Calculated properties

Q: What does PET-OMat-S (machine-learned potential) give for AlPtTa (space group F-43m)?
A: The volume is 18.6 Å³/atom.

Task: estimate the r²SCAN result for ordered Sc4AsSe0.5S2.5 (space group Immm).
Answer: volume 18.9 Å³/atom

Task: estimate the GGA-PBEsol result for Cs2KMoBr4Cl2 (space group I4/mmm).
Answer: volume 34.0 Å³/atom

Task: estimate the r²SCAN result for Pb4BaTe4S (space group Immm).
Answer: volume 34.7 Å³/atom

Q: What does GGA-PBEsol give for PtZrGe (space group Pnma)?
A: The volume is 16.8 Å³/atom.
In experiments on it, the volume is 16.91 Å³/atom (295 K, diffraction).

Q: What does GGA-PBEsol give for VNbCaO6 (space group Cm) (remark: doubtful: the cells may differ in a second way, such as a distortion that only some of them made, so their differences needn't come from the stated change)?
A: The volume is 12.8 Å³/atom.

Task: estimate the r²SCAN result for Bi3Hf4Sb5 (space group Fmm2).
Answer: volume 25.2 Å³/atom

Q: What does SevenNet-l3i5 (machine-learned potential) give for AlFe2Cr (space group P4/mmm)?
A: The volume is 11.4 Å³/atom.

Task: estimate the MACE-MPA-0 (machine-learned potential) result for Cu2ScYO4 (space group C2/m).
Answer: volume 14.5 Å³/atom

Task: estimate the r²SCAN result for HfCuZn (space group P-62m).
Answer: volume 15.6 Å³/atom

Q: What does GGA-PBEsol give for Al6Pt2WNb3 (space group R3m)?
A: The volume is 15.2 Å³/atom.

Task: estimate the PET-OMat-S (machine-learned potential) result for Al6IrCo (space group Cm).
Answer: volume 15.1 Å³/atom